Relaxed structures from a DFT study of interstitial C in LaAlO3 (R-3c)

They can include metastable forms and reference structures, such as a clean host or a free molecule. Learned potentials proposed many of the starting structures, and made any amorphous part.

A periodic cell (Al40CLa40O120, charge -1, atomic moments summing to 0.7 μB), relaxed in r2SCAN:
201
Lattice="-2.6844 -4.6495 13.1107 8.0532 7.7492 8.7405 -13.4219 1.5498 4.3702" pbc="T T T"
O 1.411 2.403 3.225
La -5.362 0.003 3.269
O -2.83 -0.02 3.295
La 0.007 -0.01 3.278
O -1.262 2.168 3.27
Al -2.679 1.538 4.367
Al -8.046 1.551 4.373
O -2.526 3.091 5.442
O 2.757 3.121 5.416
O -6.784 0.648 5.464
O -1.42 0.633 5.466
O -9.463 0.923 5.471
O -4.1 0.907 5.461
O 1.259 0.898 5.455
O -7.887 3.111 5.46
La -5.369 3.079 5.473
La -0.004 3.081 5.46
Al -5.365 -0.001 6.55
Al -2.669 4.628 6.541
Al 2.637 4.672 6.529
Al -10.72 0.003 6.573
Al 0.003 -0.013 6.55
O -6.63 -0.909 7.642
O -1.26 -0.93 7.634
O -3.944 -0.653 7.645
O -9.304 -0.644 7.632
O -5.528 1.545 7.628
O -0.137 1.532 7.644
O -9.317 3.725 7.645
O -3.922 3.715 7.632
O -1.229 3.992 7.613
O 4.13 4.008 7.56
O -10.858 1.525 7.696
La -2.674 1.521 7.65
La -8.039 1.559 7.651
O 1.453 3.715 7.668
O -6.597 4.011 7.653
O 2.527 6.191 7.667
La 5.388 6.227 7.678
Al -2.675 -1.571 8.743
Al -8.069 -1.526 8.738
Al -10.753 3.092 8.733
Al 0.023 3.082 8.731
Al -5.318 3.065 8.761
O -6.324 6.076 9.561
O -1.404 -2.47 9.826
O -4.106 -2.186 9.84
O -2.472 -0.055 9.844
O -13.27 0 9.818
La -10.734 0.011 9.835
O -7.947 0.045 9.797
La -5.383 -0.025 9.824
La 0.007 -0.018 9.827
O -4.058 2.005 9.755
O 1.267 2.18 9.84
O -6.771 2.448 9.832
O -1.398 2.433 9.815
La -8.132 4.622 9.816
La -2.605 4.622 9.833
O 0.168 4.644 9.82
La 2.694 4.654 9.814
O -1.393 6.845 9.847
O 1.258 7.124 9.822
O 6.637 7.113 9.846
O -9.477 2.247 9.868
O 3.931 6.864 9.874
O -4.893 4.362 10.037
Al -2.666 1.503 10.909
Al -8.046 1.553 10.921
Al 0.022 6.198 10.926
Al 5.373 6.195 10.929
Al -5.205 6.101 11.002
O -3.958 -3.848 11.949
O -10.891 -1.555 12.027
La -2.686 -1.584 11.999
O -0.151 -1.566 12.013
La -8.052 -1.545 12.022
O -9.313 0.635 12.014
O -3.932 0.61 12.027
O 1.435 0.626 12.012
O -11.995 0.896 12.006
O -6.629 0.859 11.995
O -1.249 0.885 11.995
La -10.733 3.097 12.018
O -8.18 3.081 12.039
La -5.341 3.061 12.012
O -2.814 3.063 12.008
La 0.012 3.075 12.007
O 2.54 3.089 12.012
O -6.567 5.266 12.033
O -1.205 5.261 12.043
O 4.13 5.268 12.019
O 1.467 5.567 11.972
O -0.134 7.74 12.033
La -2.68 7.753 12.026
O -5.484 -1.589 12.057
O -3.847 5.546 12.073
O -5.354 7.664 12.162
Al -10.735 -0.004 13.108
Al -5.362 -0.02 13.112
Al -0.005 -0.015 13.094
Al -2.655 4.63 13.123
Al -8.028 4.656 13.087
Al 2.686 4.651 13.092
Al -5.348 9.274 13.118
O 1.226 4.036 14.147
O -7.915 -3.089 14.192
La -5.373 -3.107 14.202
O -2.573 -3.09 14.151
O -9.478 -0.906 14.207
O -4.121 -0.904 14.231
O -1.439 -0.654 14.178
O -12.149 -0.642 14.206
O -6.798 -0.643 14.196
La -8.045 1.549 14.189
O -5.223 1.539 14.193
La -2.689 1.53 14.189
O 0.121 1.548 14.168
La 2.669 1.548 14.195
O -10.574 1.554 14.185
O -6.797 3.748 14.231
O -1.444 3.728 14.227
O 3.929 3.746 14.204
O -9.479 4.029 14.17
O -4.102 4 14.205
O -7.908 6.212 14.174
La -5.346 6.202 14.203
O -2.511 6.203 14.218
La 0.008 6.211 14.196
O 2.84 6.21 14.183
La 5.372 6.192 14.201
O -4.081 8.451 14.284
Al -13.423 -1.561 15.289
Al -8.057 -1.551 15.292
Al -2.698 -1.568 15.279
Al -10.729 3.097 15.281
Al -5.366 3.09 15.29
Al -0.023 3.106 15.271
O -9.299 2.457 16.349
O 1.403 2.486 16.251
O -14.676 -2.461 16.398
O -9.315 -2.461 16.388
O -11.994 -2.2 16.383
O -6.629 -2.208 16.372
La -10.74 -0.009 16.386
O -8.211 -0.008 16.383
La -5.368 -0.01 16.383
O -2.823 -0.023 16.39
La -0.048 -0.01 16.365
O -6.621 2.168 16.38
O -1.266 2.181 16.409
O -3.942 2.441 16.362
La -8.046 4.649 16.373
O -5.511 4.626 16.413
La -2.69 4.647 16.385
O 5.21 4.635 16.393
O -0.149 4.651 16.399
La 2.677 4.658 16.374
O -3.936 6.822 16.399
O -6.622 7.085 16.373
Al -8.053 1.545 17.442
Al 2.486 1.621 17.413
Al -2.708 1.541 17.482
Al -5.368 6.195 17.486
O 0.98 0.995 18.414
O 2.632 3.252 18.44
O -4.163 0.916 18.53
O -7.896 3.107 18.533
La -13.426 -1.559 18.568
O -12.171 0.625 18.558
O -6.802 0.622 18.56
O -9.48 0.926 18.56
La -5.354 3.107 18.559
O -2.579 3.113 18.563
La -0.039 3.155 18.576
O -4.125 5.299 18.596
O 1.216 5.406 18.635
O -6.802 5.562 18.576
O -1.451 5.57 18.56
O -1.56 0.624 18.653
Al -10.741 0.011 19.672
Al -8.071 4.647 19.663
Al -2.702 4.659 19.669
Al 2.652 4.658 19.651
La -7.983 1.547 20.607
O -10.967 1.555 20.737
O -9.349 3.726 20.72
O -1.271 4.005 20.738
O -5.487 1.534 20.751
La -2.693 1.555 20.754
O -3.955 3.742 20.766
O 1.404 3.754 20.77
O -6.645 3.971 20.75
La -5.379 6.18 20.768
Al -5.364 3.085 21.866
Al -0.007 3.103 21.851
La -8.095 4.608 22.948
O -5.203 4.65 22.936
La -2.685 4.645 22.942
O -6.725 2.441 22.996
C -9.677 2.542 23.096

A periodic cell (Al40CLa40O120, charge +1, atomic moments summing to 0.8 μB), relaxed in r2SCAN:
201
Lattice="-2.6844 -4.6495 13.1107 8.0532 7.7492 8.7405 -13.4219 1.5498 4.3702" pbc="T T T"
O -1.301 2.207 3.237
La -5.375 0.008 3.281
O -2.853 0.005 3.301
La 0 0 3.284
O 1.381 2.455 3.321
Al -13.404 1.557 4.375
Al -8.055 1.554 4.36
Al -2.68 1.552 4.379
O -6.762 0.645 5.421
O -1.374 0.654 5.427
La -2.674 -1.545 5.478
O -9.445 0.887 5.481
O -4.068 0.905 5.497
O 1.311 0.894 5.5
O -7.888 3.083 5.475
La -5.369 3.098 5.45
O -2.504 3.097 5.47
La 0.004 3.101 5.457
O 2.859 3.102 5.479
Al -5.363 0.015 6.549
Al 0.005 0.003 6.558
Al -2.674 4.645 6.556
Al 2.65 4.601 6.619
O -6.674 -0.869 7.617
O -1.3 -0.89 7.614
La -8.05 1.506 7.598
O -10.912 1.561 7.628
O -5.533 1.564 7.621
La -2.678 1.552 7.644
O -0.173 1.556 7.643
O -9.362 3.771 7.608
O -4.004 3.775 7.601
O 1.295 3.787 7.577
O -9.355 -0.629 7.69
O -3.989 -0.639 7.692
O -6.681 3.991 7.686
O -1.342 3.994 7.718
O 3.918 3.925 7.816
La 5.351 6.381 7.939
Al -8.06 -1.545 8.738
Al -2.681 -1.54 8.741
Al -10.758 3.094 8.73
Al -5.345 3.087 8.727
Al -0.014 3.102 8.74
O -1.388 -2.462 9.786
O -13.243 -0.004 9.846
La -10.737 -0.01 9.833
La -5.365 0.011 9.835
O -2.501 -0.001 9.839
La 0.005 0.001 9.824
O -9.422 2.182 9.778
O -4.038 2.209 9.772
O 1.329 2.213 9.763
La -8.057 4.329 9.764
O -5.235 4.649 9.84
La -2.682 4.632 9.833
O 0.164 4.644 9.846
O -1.438 6.823 9.81
O 1.258 7.096 9.828
O -4.058 -2.185 9.876
O -7.895 -0.032 9.856
O -6.697 2.341 9.871
O -1.362 2.434 9.883
La 2.682 4.626 9.862
O 3.937 6.875 9.87
O 6.675 7.115 9.911
C -8.047 6.587 10.402
Al -5.366 -3.085 10.909
Al -8.051 1.486 10.946
Al -2.677 1.55 10.924
Al -0.007 6.2 10.923
Al -5.332 6.158 10.987
Al 5.368 6.202 10.999
La -8.05 -1.554 12.028
La -13.427 -1.547 12.015
O -10.912 -1.545 12.005
O -5.526 -1.544 12.013
La -2.692 -1.54 12.014
O -0.189 -1.54 11.994
O -9.365 0.649 11.984
O -3.99 0.66 11.975
O 1.377 0.663 11.963
La -10.741 3.102 12.036
O -8.211 3.08 12.001
La -5.367 3.08 12.044
O -2.853 3.107 12.005
La -0.008 3.1 12.015
O 2.509 3.109 11.997
O -1.27 5.299 12.006
O 4.079 5.301 12.008
O -3.923 5.572 12.037
O 1.402 5.58 12.046
O -5.556 7.744 11.993
La -2.678 7.756 12.015
O -0.173 7.766 11.993
O -4 -3.762 12.064
O -12.041 0.905 12.062
O -6.681 0.879 12.081
O -1.31 0.903 12.069
O -6.566 5.244 12.067
Al -10.741 -0.003 13.107
Al -5.366 -0.001 13.111
Al 0 -0.001 13.094
Al -2.672 4.649 13.109
Al -8.055 4.657 13.102
Al 2.688 4.658 13.109
La 2.694 1.549 14.129
O 3.983 3.745 14.149
La -10.75 -3.092 14.199
O -7.902 -3.1 14.219
O -2.503 -3.098 14.204
La -5.374 -3.038 14.244
O -9.442 -0.905 14.163
O -4.056 -0.895 14.165
O -12.126 -0.665 14.228
O -6.737 -0.676 14.243
O -1.37 -0.653 14.247
O -10.569 1.538 14.209
O -5.191 1.542 14.209
O 0.187 1.542 14.201
La -8.05 1.557 14.209
La -2.677 1.551 14.202
O -6.763 3.734 14.186
O -1.39 3.736 14.153
O -4.075 3.995 14.224
O 1.289 4.013 14.211
O -7.89 6.212 14.233
La -5.367 6.179 14.215
O -2.511 6.185 14.222
La -0.002 6.195 14.186
O 2.859 6.202 14.218
O -4.076 8.381 14.155
O -9.398 3.955 14.274
Al -2.676 -1.55 15.297
Al -13.427 -1.547 15.291
Al -8.058 -1.546 15.297
Al -10.73 3.094 15.284
Al -5.368 3.095 15.299
Al -0.009 3.116 15.274
Al -2.693 7.745 15.293
La -0.006 -0.014 16.343
O -1.302 2.218 16.335
O -14.725 -2.444 16.354
O -9.353 -2.434 16.364
O -12.041 -2.187 16.424
O -6.662 -2.197 16.427
La -10.734 -0.002 16.374
O -8.215 0.006 16.37
La -5.362 0.01 16.394
O -2.839 0.002 16.394
O -6.662 2.195 16.353
O -9.366 2.439 16.443
O -3.984 2.446 16.435
O 1.354 2.517 16.399
La -8.047 4.641 16.381
La -2.689 4.65 16.384
O -5.532 4.653 16.383
O -0.183 4.679 16.361
La 2.685 4.719 16.366
O 5.192 4.67 16.373
O -3.978 6.854 16.367
O -6.659 7.107 16.442
Al 2.693 1.703 17.257
Al -8.041 1.544 17.47
Al -2.654 1.554 17.478
Al -5.365 6.199 17.487
O -12.117 0.623 18.487
O -6.729 0.65 18.525
O -1.258 0.686 18.493
O 1.506 0.899 18.545
O 2.867 3.142 18.507
O -4.071 5.287 18.538
O 1.299 5.306 18.526
La -13.414 -1.551 18.559
O -9.41 0.867 18.595
O -4.012 0.873 18.63
O -7.861 3.09 18.566
La -5.354 3.098 18.571
O -2.505 3.089 18.585
La -0.018 3.15 18.581
O -1.385 5.522 18.595
O -6.751 5.552 18.602
Al -10.739 0.012 19.639
Al -8.041 4.662 19.644
Al -2.691 4.648 19.668
O -10.928 1.627 20.639
La -8.034 1.524 20.709
O -5.545 1.563 20.737
O -0.128 1.569 20.723
O -3.977 3.747 20.741
O -9.317 3.777 20.667
O 1.361 3.801 20.735
La -2.695 1.549 20.772
O -6.66 4.02 20.785
O -1.302 4.01 20.789
Al -5.393 3.098 21.847
Al -0.036 3.119 21.86
O -9.572 2.241 22.785
O -6.855 2.446 22.931
La -8.05 4.682 22.944
O -5.215 4.629 22.961

A periodic cell (Al40CLa40O120, charge +3, atomic moments summing to 0.8 μB), relaxed in r2SCAN:
201
Lattice="-2.6844 -4.6495 13.1107 8.0532 7.7492 8.7405 -13.4219 1.5498 4.3702" pbc="T T T"
O -2.793 0.04 3.217
La -5.343 0.018 3.255
La -0.127 -0.001 3.28
O -1.297 2.263 3.274
O 1.37 2.544 3.346
Al -8.046 1.561 4.341
Al -2.68 1.558 4.366
O -6.695 0.687 5.397
O -1.368 0.659 5.406
O -4.029 0.824 5.443
La -5.276 3.154 5.392
O -9.441 0.856 5.502
O 1.317 0.882 5.467
O -7.875 3.111 5.462
O -2.559 3.08 5.51
La -0.049 3.129 5.484
O 2.93 3.019 5.578
Al -5.301 -0.016 6.529
Al -0.02 0.022 6.56
Al 2.703 4.646 6.563
La -7.649 1.709 7.457
O -6.719 -0.77 7.629
O -1.317 -0.842 7.634
O -10.972 1.608 7.58
O -5.323 1.602 7.59
O -0.136 1.579 7.616
O -9.37 3.793 7.646
O 1.395 3.793 7.64
La 5.371 6.212 7.649
O -3.995 -0.676 7.696
La -2.681 1.56 7.654
O -3.954 3.838 7.663
O -6.64 4.013 7.68
O -1.284 4.012 7.686
O 4.082 4.053 7.711
O -9.557 -0.127 7.952
C -9.842 1.189 8.18
Al -2.676 -1.546 8.743
Al 0.004 3.107 8.746
Al -10.835 3.29 8.748
Al -7.95 -1.552 8.839
Al -5.292 3.142 8.766
O -9.588 1.814 9.368
O -1.363 -2.447 9.781
O -4.044 -2.246 9.85
La -0.011 0 9.846
O -4.057 2.206 9.815
O 1.305 2.189 9.788
O -6.771 2.388 9.791
O -1.379 2.422 9.841
La -7.992 4.705 9.829
La -2.653 4.66 9.84
La 2.693 4.655 9.829
O -1.373 6.849 9.796
O 3.988 6.828 9.779
O 1.308 7.069 9.837
O 6.673 7.052 9.836
O -13.327 -0.027 9.868
La -5.29 -0.004 9.852
O -2.536 -0.015 9.87
O -5.199 4.627 9.897
O 0.157 4.632 9.87
O -7.773 -0.098 9.974
La -10.948 -0.208 10.098
Al -5.347 -3.105 10.928
Al -2.666 1.566 10.933
Al 2.688 1.554 10.928
Al -5.351 6.213 10.929
Al 0.015 6.207 10.921
Al 5.362 6.192 10.913
Al -7.952 1.465 10.958
O -8.31 3.116 11.808
O -9.384 0.701 11.941
O -10.906 -1.568 12.042
O -5.535 -1.498 11.953
La -2.676 -1.541 12.022
O -0.15 -1.524 11.995
O -3.966 0.696 12.015
O 1.392 0.694 12.007
La -5.323 3.115 12.03
O -2.828 3.146 11.982
La 0.009 3.11 12.013
O 2.55 3.135 11.972
O -6.666 5.326 11.998
O -1.284 5.352 12.018
O 4.072 5.356 12.01
O -5.547 7.791 11.955
La -2.667 7.766 11.957
O -0.134 7.783 11.988
O -3.976 -3.701 12.093
La -8.029 -1.57 12.054
O -12.063 0.882 12.076
O -1.282 0.931 12.063
O -6.642 0.973 12.13
La -10.784 3.111 12.082
O -3.965 5.605 12.105
O 1.396 5.573 12.062
Al -2.682 -4.646 13.103
Al -5.347 0.006 13.121
Al 0.011 0.019 13.108
Al -8.07 4.642 13.078
Al -2.659 4.653 13.122
Al 2.699 4.655 13.102
Al -10.736 0.005 13.157
O -9.402 -0.884 14.136
O -4.053 -0.942 14.132
O -6.763 3.692 14.09
O -1.375 3.711 14.141
La 0.074 6.2 14.145
O -4.081 8.347 14.099
La -10.721 -3.098 14.198
O -7.886 -3.123 14.236
La -5.359 -3.092 14.19
O -12.103 -0.676 14.248
O -6.732 -0.686 14.218
O -1.373 -0.681 14.205
O -10.581 1.532 14.232
La -8.048 1.546 14.226
La -2.666 1.552 14.193
La 2.697 1.568 14.191
O 3.994 3.752 14.152
O -9.435 3.942 14.178
O -4.068 3.973 14.214
O 1.305 3.976 14.214
O -7.895 6.151 14.249
La -5.423 6.172 14.178
O 2.823 6.17 14.246
La 5.379 6.188 14.205
O -2.487 -3.147 14.276
O -5.168 1.512 14.268
O 0.174 1.528 14.264
O -2.428 6.13 14.323
Al -2.788 7.682 15.138
Al -13.413 -1.541 15.294
Al -8.042 -1.544 15.286
Al -2.678 -1.534 15.291
Al -5.371 3.094 15.287
Al -0.002 3.143 15.288
O -9.356 -2.399 16.345
O -2.843 0.068 16.316
O -5.546 4.678 16.326
O -0.236 4.854 16.297
O -14.718 -2.407 16.369
O -12.047 -2.19 16.446
O -6.669 -2.185 16.437
La -10.724 0.015 16.392
O -8.193 0.028 16.359
La -5.346 0.023 16.371
La 0.007 0.073 16.357
O -6.675 2.242 16.358
O -1.29 2.292 16.396
O -9.35 2.467 16.426
La -2.712 4.59 16.394
La 2.726 4.65 16.381
La -8.066 4.654 16.382
O 5.248 4.67 16.354
O -3.989 6.891 16.351
O -6.679 7.115 16.431
O -3.989 2.488 16.461
O 1.366 2.54 16.466
Al -2.676 1.549 17.484
Al -8.049 1.569 17.477
Al 2.694 1.569 17.479
Al -5.395 6.185 17.455
La -13.397 -1.492 18.504
O -12.111 0.643 18.515
O -1.358 0.596 18.497
O -6.732 0.664 18.521
O 1.345 5.217 18.485
O -4.063 5.293 18.532
O -4.049 0.849 18.584
O -9.425 0.885 18.586
O 1.311 0.859 18.57
O -7.896 3.082 18.603
La -5.373 3.09 18.575
O -2.51 3.058 18.625
La 0.014 3.076 18.593
O 2.879 3.053 18.639
O -6.747 5.501 18.579
O -1.384 5.544 18.568
Al -10.737 0.043 19.655
Al -5.356 0.02 19.678
Al -8.051 4.648 19.655
Al -2.675 4.596 19.683
O -10.897 1.606 20.703
La -8.03 1.574 20.748
O -5.502 1.588 20.719
O -0.154 1.589 20.7
O -9.363 3.808 20.736
O -3.978 3.772 20.742
O 1.396 3.796 20.75
La -2.676 1.544 20.77
O -6.674 3.999 20.806
O -1.282 4.022 20.801
La -5.446 6.169 20.809
Al -5.354 3.096 21.844
Al 0.009 3.098 21.847
O -9.416 2.175 22.868
O -6.732 2.416 22.96
La -8.053 4.645 22.954
O -5.206 4.636 22.966

A periodic cell (Al16CLa16O48, charge +2), relaxed in r2SCAN with forces of up to 0.18 eV/Å left:
81
Lattice="-5.3688 3.0997 8.7405 -5.3688 -3.0997 -8.7405 0 -6.1993 8.7405" pbc="T T T"
La -5.381 -3.068 -5.492
Al -5.372 -6.181 -4.371
O -4.144 -2.223 -3.351
O -6.857 -2.491 -3.307
O -5.181 -4.66 -3.126
Al -5.459 -3.011 -2.273
La -2.821 -1.154 -1.308
O -5.454 -1.459 -1.219
La -5.447 -6.249 -1.121
La -8.078 -1.514 -1.107
O -6.496 -3.888 -0.979
O -3.486 -3.607 -0.874
C -2.218 -3.097 -0.288
Al -8.049 -4.635 -0.011
Al -0.04 -0.016 -0.018
O -4.214 -5.393 1
O -4.067 -0.972 1.013
O -6.769 -0.779 1.037
O -5.333 -7.803 1.132
O -6.847 -5.568 1.112
O -2.415 -3.321 1.128
La -5.394 -3.085 1.106
O -9.436 -0.877 1.098
O -1.405 -0.713 1.055
O -7.987 -3.152 1.162
Al -5.397 -6.215 2.171
Al -8.033 -1.567 2.204
Al -2.665 -1.483 2.174
O -3.936 -6.869 3.218
O -5.449 -4.617 3.219
O -8.122 0.013 3.241
O -2.818 0.081 3.179
La -8.049 -4.651 3.278
La -2.675 -4.681 3.322
O -9.322 -2.374 3.336
O -3.935 -2.38 3.271
O -6.632 -2.207 3.283
O -1.263 -2.124 3.304
La -5.375 0.009 3.274
O -6.627 -7.025 3.355
Al -5.378 -3.089 4.36
O -4.148 0.843 5.345
La -5.425 -6.132 5.402
O -2.625 -6.11 5.387
O -9.484 -4.042 5.408
O -6.784 -3.855 5.4
O -4.1 -3.925 5.431
O -1.413 -3.747 5.4
La -8.055 -1.549 5.422
La -2.742 -1.539 5.424
O -7.972 -6.26 5.539
O -6.854 0.635 5.547
O -5.344 -1.572 5.569
Al -8.082 -4.663 6.546
Al -2.699 -4.524 6.504
Al -5.348 0.066 6.542
O -8.202 -3.079 7.505
O -2.73 -2.978 7.542
O -1.336 -5.288 7.608
O -3.908 -0.594 7.615
O -5.401 1.611 7.568
O -9.366 -5.465 7.691
O -6.687 -5.288 7.694
O -4.042 -5.278 7.682
La -5.336 -3.156 7.652
O -6.6 -0.894 7.947
Al -5.395 -6.194 8.747
Al -8.108 -1.965 8.857
O -4.169 -2.278 9.716
La -2.697 -4.625 9.848
La -8.106 -4.822 9.861
O -6.871 -2.719 9.868
La -5.223 0.059 9.905
O -5.243 -4.767 9.957
Al -5.385 -3.133 10.928
O -5.514 -1.491 11.91
O -3.931 -3.678 12.011
O -6.583 -3.982 12.14
Al -8.06 -4.657 13.085
Al -2.709 -4.637 13.09
La -5.359 -3.09 14.177

A periodic cell (Al40CLa40O120, charge +2), relaxed in r2SCAN:
201
Lattice="-2.6844 -4.6495 13.1107 8.0532 7.7492 8.7405 -13.4219 1.5498 4.3702" pbc="T T T"
La -5.388 0.002 3.292
O -2.847 0.017 3.259
La 0.003 0.013 3.276
O -1.267 2.22 3.311
O 1.432 2.501 3.322
Al -8.057 1.544 4.379
Al -2.701 1.544 4.382
O -9.465 0.871 5.445
O -4.112 0.887 5.446
O -6.786 0.633 5.454
O -1.426 0.635 5.454
O 1.261 0.896 5.45
O -7.928 3.078 5.505
La -5.38 3.086 5.478
O -2.562 3.075 5.513
La -0.045 3.081 5.45
O 2.907 3.104 5.59
Al -5.368 0.003 6.545
Al -0.021 -0.007 6.546
Al 2.599 4.729 6.479
Al -10.715 0.021 6.565
Al -2.688 4.651 6.567
O -6.641 -0.873 7.638
O -3.955 -0.629 7.638
O -10.887 1.584 7.617
O -5.501 1.58 7.625
O -0.118 1.584 7.609
O -1.207 4.032 7.62
O -1.279 -0.875 7.655
O -9.323 -0.625 7.66
La -8.051 1.553 7.652
La -2.693 1.552 7.657
O -9.305 3.777 7.704
O -3.926 3.789 7.741
O 1.559 3.778 7.728
O -6.623 4.028 7.663
O 4.546 4.126 7.863
Al -8.056 -1.532 8.725
Al -2.692 -1.533 8.73
Al -10.729 3.101 8.755
Al -5.378 3.106 8.765
Al 0.003 3.099 8.75
O -1.42 -2.451 9.817
O -4.095 -2.166 9.807
O -13.293 -0.018 9.845
La -10.747 -0.018 9.828
La -5.378 0.025 9.814
O -2.549 0.003 9.846
La -0.015 -0.021 9.838
O -9.498 2.148 9.82
O -6.81 2.416 9.809
O -1.451 2.451 9.788
La -8.036 4.639 9.792
La -2.692 4.652 9.846
O -1.429 6.835 9.835
O 3.979 6.793 9.782
O 1.26 7.048 9.798
O 6.643 7.086 9.827
O -7.92 -0.024 9.859
O 1.214 2.15 9.854
O -4.128 2.194 9.856
O 0.13 4.625 9.86
La 2.645 4.667 9.859
O -5.314 4.629 9.953
Al -5.375 -2.97 10.877
Al -8.075 1.52 10.921
Al 2.654 1.514 10.937
Al -2.677 1.556 10.919
Al -0.009 6.194 10.928
Al 5.385 6.249 10.931
Al -5.337 6.262 10.915
O -8.261 3.067 11.944
O -3.995 -3.705 12.009
La -8.063 -1.566 12.005
La -13.429 -1.547 12.011
O -10.899 -1.54 11.984
O -5.495 -1.467 11.951
La -2.682 -1.536 12.019
O -0.13 -1.528 11.989
O -9.343 0.638 12.038
O -3.946 0.703 12.05
O -12.031 0.893 12.021
O -1.26 0.911 12.006
La -10.822 3.019 12.001
La -5.315 3.019 12.034
O -2.814 3.125 11.989
La -0.008 3.094 12.019
O 2.534 3.094 12.002
O 4.138 5.257 11.964
O -3.946 5.586 12.016
O 1.434 5.557 12.002
O -5.447 7.803 11.957
La -2.683 7.774 12.015
O -0.128 7.762 11.99
O 1.428 0.645 12.062
O -6.649 0.928 12.055
O -1.257 5.316 12.054
O -6.622 5.268 12.291
C -7.602 6.182 12.807
Al -10.758 -0.032 13.111
Al -5.361 -0.01 13.113
Al -0.004 -0.004 13.109
Al -2.687 4.646 13.107
Al 2.686 4.636 13.095
Al -8.114 4.223 13.251
La -5.373 -3.074 14.227
O -2.54 -3.124 14.245
O -4.1 -0.957 14.175
O -9.472 -0.945 14.2
O -12.165 -0.702 14.181
O -6.786 -0.734 14.18
O -1.424 -0.67 14.18
O -10.632 1.488 14.24
La -2.682 1.539 14.212
O 0.123 1.534 14.22
La 2.674 1.54 14.194
O -6.863 3.479 14.249
O -1.446 3.729 14.215
O 3.942 3.726 14.195
O -9.578 3.935 14.173
O -4.155 3.97 14.151
O 1.246 4.001 14.172
O -7.768 5.968 14.217
O -2.568 6.176 14.241
La -0.005 6.201 14.196
O 2.845 6.183 14.186
La 5.365 6.197 14.202
O -4.078 8.405 14.194
O -7.939 -3.167 14.282
La -8.091 1.357 14.255
O -5.193 1.468 14.272
La -5.217 6.258 14.264
Al -8.063 -1.599 15.318
Al -13.433 -1.548 15.297
Al -2.685 -1.55 15.295
Al -5.378 3.05 15.312
Al -0.004 3.102 15.282
O -2.843 0.027 16.338
O -5.538 4.662 16.332
O -14.708 -2.391 16.41
O -9.331 -2.432 16.429
O -12.02 -2.198 16.404
O -6.637 -2.192 16.408
La -10.761 -0.021 16.403
O -8.193 -0.009 16.37
La -5.367 -0.017 16.405
La 0 0.01 16.355
O -1.253 2.212 16.426
O -9.303 2.445 16.381
O -3.928 2.494 16.387
O 1.425 2.463 16.356
La -2.687 4.642 16.389
O -0.148 4.667 16.362
La 2.679 4.665 16.364
O 5.221 4.666 16.365
O -3.949 6.869 16.404
O -6.633 7.12 16.371
O -6.591 2.164 16.482
La -8.049 4.593 16.468
Al 2.678 1.554 17.443
Al -8.056 1.525 17.499
Al -2.707 1.546 17.471
Al -5.383 6.195 17.476
O -9.497 0.882 18.549
O -4.146 0.885 18.521
O 1.224 0.92 18.534
La -0.055 3.166 18.514
O 2.82 3.187 18.49
O 1.264 5.328 18.53
O -6.805 5.532 18.542
La -13.433 -1.557 18.572
O -12.174 0.628 18.589
O -6.833 0.602 18.619
O -1.485 0.602 18.561
O -7.924 3.081 18.595
La -5.37 3.09 18.576
O -2.555 3.072 18.608
O -4.116 5.272 18.553
O -1.422 5.514 18.552
Al -10.742 -0.001 19.669
Al -8.06 4.647 19.674
Al -2.705 4.649 19.671
La 2.576 1.949 20.538
O -10.878 1.561 20.745
La -8.046 1.553 20.748
O -5.485 1.573 20.724
O -0.115 1.595 20.69
La -2.714 1.576 20.767
O -9.305 3.739 20.78
O -3.963 3.772 20.784
O -6.635 4.023 20.755
O -1.304 4.013 20.785
O 1.332 3.96 20.777
Al -5.377 3.1 21.844
Al 5.358 3.102 21.844
Al -0.034 3.111 21.86
O -6.804 2.414 22.874
La -2.705 4.641 22.949
La -8.025 4.677 22.922
O -9.515 2.183 22.996
O -5.265 4.619 22.982

A periodic cell (Al16CLa16O48, charge +2), relaxed in r2SCAN with forces of up to 0.27 eV/Å left:
81
Lattice="-5.3688 3.0997 8.7405 -5.3688 -3.0997 -8.7405 0 -6.1993 8.7405" pbc="T T T"
La -5.342 -3.169 -5.474
Al -8.019 -1.549 -4.329
O -6.629 -2.44 -3.373
O -5.236 -4.71 -3.166
O -3.897 -2.416 -3.199
Al -5.356 -3.121 -2.132
O -6.739 -3.875 -1.107
La -8.046 -1.577 -1.056
O -5.527 -1.463 -1.137
La -5.489 -6.173 -1.027
La -2.655 -1.567 -1.041
O -4.062 -3.715 -0.912
Al -2.703 -4.657 0.031
Al -0.01 -0.013 0.028
Al -8.004 -4.605 0.068
Al -5.253 -0.034 0.062
O -9.357 -0.856 1.031
O -3.963 -0.91 1.03
O -5.238 -7.748 1.113
O -6.678 -5.479 1.068
La -5.337 -3.108 1.133
O -6.664 -0.7 1.136
O -4.004 -5.315 1.24
O -7.88 -3.105 1.179
O -2.471 -3.131 1.158
O -1.288 -0.726 1.217
Al -5.356 -6.195 2.196
Al -8.026 -1.557 2.219
Al -2.662 -1.563 2.219
O -6.692 -7.05 3.244
O -4.035 -2.385 3.206
O -9.438 -2.344 3.235
O -3.934 -6.979 3.261
La -8.038 -4.677 3.278
La -2.648 -4.641 3.303
O -8.118 -0.018 3.265
La -5.333 -0.015 3.302
O -2.828 0.016 3.282
O -5.522 -4.669 3.371
O -1.367 -2.233 3.428
O -6.733 -2.304 3.485
Al -5.254 -3.093 4.375
Al -0.004 -3.112 4.398
Al -7.954 1.478 4.366
La -5.138 -6.525 5.277
O -9.367 -3.973 5.299
O -3.947 -3.944 5.384
O -6.612 0.667 5.374
O -2.559 -6.283 5.5
O -5.168 -1.598 5.54
La -2.639 -1.551 5.481
La -8.079 -1.504 5.503
O -7.833 -6.147 5.589
O -1.295 -3.884 5.557
O -3.941 0.833 5.597
O -6.705 -3.799 5.86
C -6.26 -4.889 6.475
Al -2.7 -4.673 6.581
Al -8.4 -4.584 6.624
Al -5.349 -0.003 6.582
O -9.471 -5.545 7.609
O -6.743 -0.878 7.582
O -4.005 -5.462 7.669
O -6.758 -5.069 7.71
O -8.428 -3.063 7.658
O -2.754 -3.043 7.659
O -5.539 1.535 7.664
O -1.382 -5.366 7.768
La -5.172 -2.891 7.835
O -4.04 -0.672 7.812
O -6.693 -2.467 9.746
O -5.186 -4.686 9.894
La -2.646 -4.682 9.873
La -8.081 -4.621 9.926
O -3.977 -2.268 9.939
La -5.357 0.037 9.892
Al -5.349 -3.115 10.971
O -6.673 -3.948 11.993
O -5.527 -1.522 11.978
O -4.01 -3.762 12.172
La -5.423 -3.15 14.208
